DFT results

formula & symmetry & system & theory & result & observed \\
\hline
NiY2Zn16 & R3m, No. 160 & - & r²SCAN+DMFT at 600 K with a fixed double counting, paramagnetic & paramagnet's gap by DMFT 0.0 eV; mass enhancement by DMFT 1.04; electronic heat capacity coefficient γ by DMFT, per formula unit 15.1 mJ/(mol K²); largest instantaneous local moment along one axis by DMFT 0.89 μB; paramagnet's largest lasting local moment along one axis by DMFT 0.05 μB & - \\
LuPt & Pnma, No. 62 & - & r²SCAN & formation energy -1.4 eV per atom & formation enthalpy -236.8 kJ/mol (298 K, high temperature calorimetry) \\
Fe3Li5O8 & Cmc21, No. 36 & - & r²SCAN+U & formation energy -1.8 eV per atom & - \\
Se5SnTl2 & I4/mcm, No. 140 & - & r²SCAN+rVV10 & density 6.98 g/cm³; energy above competing phases 22 meV/atom; cohesive energy 3.05 eV/atom & - \\
La3Ni2O7 & Cmcm & - & r²SCAN & shear modulus 68 GPa; Young's modulus 178 GPa & - \\
CdHgSSe & R3m, No. 160 & - & r²SCAN+rVV10 & calculated least direct gap 0.15 eV & - \\
Ca2NbO4 & Pbam & - & r²SCAN & net magnetic moment 0.0 μB per atom & - \\
CrCuO2 & P63/mmc, No. 194 & - & r²SCAN & volume 11 Å³ per atom & volume 10.92 Å³/atom (diffraction) \\
CoHf2 & I4/mcm, No. 140 & - & PBEsol+DMFT at 600 K with a fixed double counting, paramagnetic & paramagnet's gap by DMFT 0.0 eV; mass enhancement by DMFT 1.11; electronic heat capacity coefficient γ by DMFT, per formula unit 8.6 mJ/(mol K²); largest instantaneous local moment along one axis by DMFT 1.43 μB; paramagnet's largest lasting local moment along one axis by DMFT 0.15 μB & CoHf2 (E9_3, Fd-3m): band gap 0 eV (a metal, no gap) \\
TiTe3 & P21/m & (10-1) surface & r²SCAN+rVV10 & work function 4.6 eV & - \\
ThCr2Si2-type Co2ScSi2 & - & (001) face, NM calculation & r²SCAN & surface energy 1.9 J/m² & - \\
CaMnSb2 & P4/nmm, No. 129 & - & r²SCAN & magnetisation μ0M in r2SCAN 0.00 T & - \\
Al3CNNa4O13Si3 & Ccc2, No. 37 & - & diffusion Monte Carlo on cohesion (with LDA's fixed nodes, against r²SCAN) & correction by diffusion Monte Carlo to the cohesive energy 0.02 eV per atom & - \\
HfMnSi & Pnma & - & PBEsol+DMFT at 600 K with a fixed double counting, paramagnetic & paramagnet's gap by DMFT 0.0 eV; largest instantaneous local moment along one axis by DMFT 2.67 μB; paramagnet's largest lasting local moment along one axis by DMFT 1.97 μB & - \\
Cl6Cs2CuMn & C2/m, No. 12 & - & r²SCAN & calculated band gap 0.1 eV & - \\
POBr3 & Pnma & - & HSE06+D3 & calculated band gap 4.5 eV & - \\